Within hybrid DFT (HSE06), ordered BaGa0.5Al0.5 in No. 160 ((0001) biaxial strain, ε = +1.5%) is found to have a volume per atom of 42 Å³ per atom.
TaNbSi3C5 in P3m1 (at 1.5 GPa) was studied in r²SCAN+SOC, where its volume per atom equals 12 Å³ per atom.
Hf2Sb in No. 69 was studied in DFT (r2SCAN), where its volume per atom equals 22 Å³ per atom.
PtCu3 in No. 221 (+1% uniaxial deformation along [110]) was studied in DFT (r2SCAN), where its volume per atom equals 13 Å³ per atom.
Ag2In2SeSTe2 in No. 1 was studied in hybrid DFT (HSE06), where its volume per atom equals 30 Å³ per atom.
Within r²SCAN+rVV10, Sn4F4I3Br in No. 8 is found to have a volume per atom of 26 Å³ per atom.
Within rev-vdW-DF2, Hf2TiN2 in No. 12 is found to have a volume per atom of 13 Å³ per atom.
half-Heusler ScPtSb in F-43m was studied in SCAN+rVV10, where its volume per atom equals 21 Å³ per atom.
In experiments on CsSnCl3 (Pm-3m), the volume is 33.35 Å³/atom (diffraction). CsSnCl3 in I4/mcm was studied in PBEsol0, where its volume per atom equals 33 Å³ per atom.
Au6Cu in No. 123 was studied in DFT-PBEsol, where its volume per atom equals 18 Å³ per atom.
SnH4 in No. 15 (under an applied pressure of 8 GPa) was studied in r²SCAN+rVV10, where its volume per atom equals 10 Å³ per atom.
Within PET-MAD-S 1.6 (machine-learned potential), Ca2GeP2 in No. 36 is found to have a volume per atom of 23 Å³ per atom.
Within r²SCAN+SOC, MgBi2O6 in P42/mnm (+0.5% biaxial strain in the (001) plane) is found to have a volume per atom of 13 Å³ per atom.
Mo4N3 in No. 166 was studied in DFT-PBEsol, where its volume per atom equals 11 Å³ per atom.
Ag4Al in Immm was studied in PET-MAD-S 1.6 (machine-learned potential), where its volume per atom equals 17 Å³ per atom.
Within DFT (LDA), CaMnRhP2 in I-4m2 is found to have a volume per atom of 15 Å³ per atom.